HISS+SOC run on Ag4TiTe4 (I-42m, no. 121) finished: volume per atom = 29.8 Å3/atom
r2SCAN+D3(BJ) run on Cs2CaI3Cl (Immm, no. 71) finished: ω_max(Γ) of the simulation cell = 272.6 1/cm, mixing enthalpy with respect to I4/mmm Cs2CaI4 and I4/mmm Cs2CaCl4 = -20.05 meV/atom
DFT (PBEsol) run on MgRh2B2 (I4/mmm, no. 139), using the MgCo2B2 cell parameters finished: electronic DOS in a window of about ±0.2 eV centered on the Fermi energy = 0.202 states/eV per atom, intraband plasma frequency ωp (isotropic average) = 4.588 eV, basal-plane Drude plasma energy ħω_p = 5.051 eV, c-axis Drude plasma frequency = 3.484 eV, c-axis resistivity–mean free path product = 28.48 10⁻¹⁶ Ω m²
PET-MAD-S 1.6 (machine-learned potential) run on MoTiSiGe3 (C2, no. 5) finished: lowest zone-center optical phonon frequency (negative if imaginary) = 114.0 1/cm
r2SCAN+D3(BJ) run on trigonal elemental selenium, (0001) biaxial strain, ε = -2% finished: energy relative to the unstrained structure = 1.659 meV/atom, half-trace of the in-plane stress tensor (compression negative) = -0.432 GPa
DFT-LDA run on NbRu5Si4 (P4/mmm, no. 123) (remark: doubtful: it includes the strain energy of another functional's geometry) finished: enthalpy of formation = -0.62 eV atom⁻¹
r2SCAN meta-GGA run on ordered Cd0.75Hg0.25Te (R3m, no. 160), under 2 GPa pressure finished: lowest zone-center optical phonon frequency (negative if imaginary) = 17.40 1/cm
DFT-LDA run on Ba3GeO (Imma, no. 74) (remark: doubtful: it includes the strain energy of another functional's geometry) finished: enthalpy of formation = -1.52 eV atom⁻¹
r2SCAN meta-GGA run on CsLi2BiBr6 (R-3, no. 148) finished: enthalpy of formation = -1.57 eV atom⁻¹
DFT (PBEsol) run on MgCuGaSe3 (Cm, no. 8) finished: volume per atom = 23.1 Å3/atom
r2SCAN meta-GGA run on La4N3 (Pm-3m, no. 221), using the Y4N3 cell parameters finished: electronic DOS in a window of about ±0.2 eV centered on the Fermi energy = 0.348 states/eV per atom
SevenNet-0 (machine-learned potential) run on MgAs2 (I4122, no. 98) finished: volume per atom = 24.8 Å3/atom
r2SCAN+SOC run on Cu2Sn (P4/nmm, no. 129) finished: volume per atom = 15.7 Å3/atom
HSE06+D3(BJ) run on ordered PtSe1.5Te0.5 (P3m1, no. 156), +2% strain applied along the [1-100] axis finished: calculated energy gap = 0.00 eV
AM05 run on Sc2Si2Se7 (C2/m, no. 12) finished: volume per atom = 25.7 Å3/atom
r2SCAN meta-GGA run on tetragonal SrCuO2, (001) biaxial strain, ε = +0.8% (remark: without LO-TO splitting) finished: highest phonon wavenumber at q = 0 (without LO–TO splitting) = 487 1/cm; vs lab value: unstrained SrCuO2 (Cmcm): highest zone-centre phonon 580 cm⁻¹ (single crystal, polarized far-infrared reflectivity fit)
r2SCAN meta-GGA run on Zn2Ge (Fm-3m) finished: enthalpy of formation = 0.08 eV atom⁻¹
DFT (PBEsol) run on CsTaOCl4 (C2) finished: bulk modulus K = 11 GPa
DFT-LDA run on NiSn (Pmmn, no. 59) finished: volume per atom = 15.7 Å3/atom; vs lab value: NiSn (P63/mmc): volume 18.18 Å³/atom (diffraction)
r2SCAN meta-GGA run on Sc3GaAl3Ge2 (P-62m) finished: phonon-limited in-plane resistivity ρab at 300 K = 45.37 micro-ohm cm, phonon-limited resistivity along the c axis at 300 K = 59.71 micro-ohm cm, EPC constant λ = 0.378, electron mean free path (EMFP) at 300 K = 4.989 nm
DFT-LDA run on KTaO3 (potassium metatantalate) (R-3, no. 148) (remark: doubtful: it includes the strain energy of another functional's geometry) finished: relative total energy (Pm-3m phase taken as zero) = 80.72 meV/atom
r2SCAN meta-GGA run on SrZnOTe (P63mc, no. 186), (10-10) biaxial strain, ε = -1.5% finished: low-frequency dielectric constant = 10.7
DFT (PBEsol) run on SrWO4 (Cmc21) finished: relative total energy (I41/a phase taken as zero) = 55.14 meV/atom
DFT (PBEsol) run on AgCuAl (Fmmm, no. 69) finished: lowest zone-center optical phonon frequency (negative if imaginary) = 49.52 1/cm